DFT results

With LAK, we obtain for BaPdO3 (P63mc) (remark: doubtful: it includes the strain energy of another functional's geometry) a formation energy of -1.7 eV/atom.
Calculations on RuAu3 (Cmmm) with r2SCAN meta-GGA yield a density of states within about 0.2 eV of the Fermi level of 0.615 states/eV per atom, a mean Fermi velocity of 4.284 10⁵ m/s, a Drude plasma energy (mean over directions) of 5.139 eV and a resistivity times mean free path, ρλ (mean over directions) of 11.88 10⁻¹⁶ Ω m².
Calculations on BiSbTe3 (P21/m) with DD-RSH-CAM yield a theoretical band gap of 0.7 eV.
Calculations on KAg2Sb (Fm-3m) with r2SCAN meta-GGA yield a volume of 24 Å³/atom.
With MACE-MPA-0 (machine-learned potential), we obtain for Hf2CAl (R3m) a bulk modulus of 153 GPa.
With HSE06 hybrid DFT, we obtain for n = 2 Ruddlesden–Popper Sr3Ti2O7 a volume of 13 Å³/atom. Experiment gives it a volume of 12.92 Å³/atom (diffraction).
Calculations on AuGeSeS2 (C2/m) with DFT (PBEsol) yield a theoretical band gap of 0.0 eV.
Calculations on KYS2 (R-3m) with r2SCAN meta-GGA yield a lowest optical phonon at the zone centre (negative if imaginary) of 107.3 cm⁻¹, a mean electronic relative permittivity of 4.422, a long-wavelength refractive index (mean over directions) of 2.103 and a birefringence (extraordinary less ordinary index) of -0.244.
Calculations on TiGeTe4 (P21212) with r2SCAN meta-GGA yield a volume of 29 Å³/atom.
With r2SCAN meta-GGA, we obtain for EuC2 (I4/mmm) (ε_biax = +3% in the (001) plane, all other strains zero) a largest spin moment on one atom of 6.670 μB, an energy relative to the unstrained cell of 12.33 meV/atom and a mean in-plane stress, positive in tension of 3.657 GPa.
With r2SCAN meta-GGA, we obtain for KB2NbO6 (R-3) (remark: doubtful) an electron effective mass of 1.22 m_e.
With r2SCAN meta-GGA, we obtain for PtNO2F6 (Cmmm) (pressure: 6 GPa) a density of states within about 0.2 eV of the Fermi level of 0.507 states/eV per atom, a spin polarisation near the Fermi level of -92.78 % and a largest spin moment on one atom of 0.406 μB.
Calculations on LaCd3Al2 (P6/mmm) with HSE06 hybrid DFT yield a bulk modulus of 59 GPa.
Calculations on AuAg3 (P63/mmc) with DFT (PBEsol) yield a volume of 17 Å³/atom.
With HSE06 hybrid DFT, we obtain for SrHfO3 (R-3c) a theoretical smallest direct gap of 5.819 eV. As measured, SrHfO3 (Pnma) has a band gap of 6.1 eV (film, spectroscopic ellipsometry).
Calculations on MgTe (R3m) with HISS yield a theoretical band gap of 3.7 eV. Experiment gives MgTe (phase not stated) a band gap of 3.49 eV.